DFT results

ZrGeO4 (space group I-4m2, No. 119), (100) surface, 5.7 Å thick layer by DFT-HSE06 => theoretical smallest direct gap 4.440 eV
ZrS2 (space group P2_1/c, No. 14), (001) surface, 12.4 Å thick layer by HSE06@PBE => theoretical smallest direct gap 2.184 eV
InGaS2 (space group R3m, No. 160), two-dimensional crystal, 2-layer by HSE06@PBE => theoretical smallest direct gap 2.302 eV
Ga3Te2Se (space group C2/m, No. 12), two-dimensional crystal, 2-layer by revPBE+D3(BJ) => theoretical smallest direct gap 1.393 eV; vs lab value: Ga3Te2Se (alloy, C2/m): band gap 1.78 eV (nanostructure, room-temperature photoluminescence)
4H-SiC, (10-10) surface, 10.7-Å-thick slab passivated with hydrogen by PBE0@PBE => theoretical smallest direct gap 4.228 eV; vs lab value: bulk SiC (3C, F-43m): smallest direct gap 5.8 eV (X5v-X1c critical point transition, assigned with band calculation, reflectivity)
TlCl (space group Fm-3m, No. 225), (001) surface, 9.8 Å thick layer by WC => theoretical smallest direct gap 2.798 eV; vs lab value: bulk TlCl (CsCl structure, Pm-3m): smallest direct gap 3.41 eV (4.2 K, X6+ to X6-)
γ-InSe by rev-vdW-DF2 => theoretical smallest direct gap 0.185 eV; vs lab value: smallest direct gap 1.35 eV (rhombohedral)
MoSSe (space group P-3m1, No. 164), two-dimensional crystal, 2-layer by HSE06@PBE => theoretical smallest direct gap 2.238 eV